Calculated properties

| Crystal | Symmetry | Case | Theory | Remark | Result | experiment |
|---|---|---|---|---|---|---|
| wurtzite indium(III) phosphide | - | -2.4% (11-20) biaxial strain | DSH | - | calculated band gap 1.57 eV | InP (P63mc): band gap 1.42 eV (nanostructure, 300 K, photoluminescence) |
| AuSbSe2 | #166 | - | DFT-r2SCAN | - | volume 30.5 Å³/atom | - |
| Co2Ru3Mo | #187 | - | DFT-r2SCAN | - | lattice constant a 2.689 Å; lattice constant c 12.54 Å; density 10.93 g/cm³; mean distance to the nearest neighbour 2.579 Å | - |
| Au5Fe | #65 | - | EAM (force field) | - | volume 16.0 Å³/atom | - |
| AgSc2P2O | #12 | - | DFT-HSE06 | doubtful: it includes the strain energy of another functional's geometry | formation energy -1.63 eV/atom | - |
| 2H delafossite silver aluminum oxide | - | uniaxially strained by +3% along [0001] | HSE06+BSE | - | refractive index at 589 nm with excitons 2.515 | - |
| InRh2Fe | #123 | uniaxially strained by -4.5% along [100] | DFT-HSE06 | - | lowest optical phonon at the zone centre (negative if imaginary) 133.8 cm⁻¹ | - |
| PtRuTiHfSb2 | #9 | - | SevenNet-l3i5 (machine-learned potential) | - | transverse speed of sound in a polycrystal 2.028 km/s; elastic Debye temperature 248.2 K | - |
| Ga2CuIr2CoTi2 | #115 | - | vdW-DF-cx | - | calculated band gap 0.00 eV | - |
| η-Sn4Au | #68 | uniaxially strained by -0.8% along [001] | r2SCAN+SOC | - | volume 25.3 Å³/atom | unstrained Sn4Au (Aea2): volume 24.84 Å³/atom (diffraction) |
| ordered Mg0.5Cd0.25Zn0.25Se | #38 | - | DD-RSH-CAM | - | calculated band gap 3.20 eV | - |
| GaNi2Pd | #123 | -1.6% (110) biaxial strain | DFT-PBEsol | - | density of states within about 0.2 eV of the Fermi level 0.917 states/eV per atom; mean Fermi velocity 2.581 10⁵ m/s; spin polarisation near the Fermi level -36.72 %; largest spin moment on one atom 0.321 μB; energy relative to the unstrained cell 6.841 meV/atom; mean in-plane stress, positive in tension -5.561 GPa | - |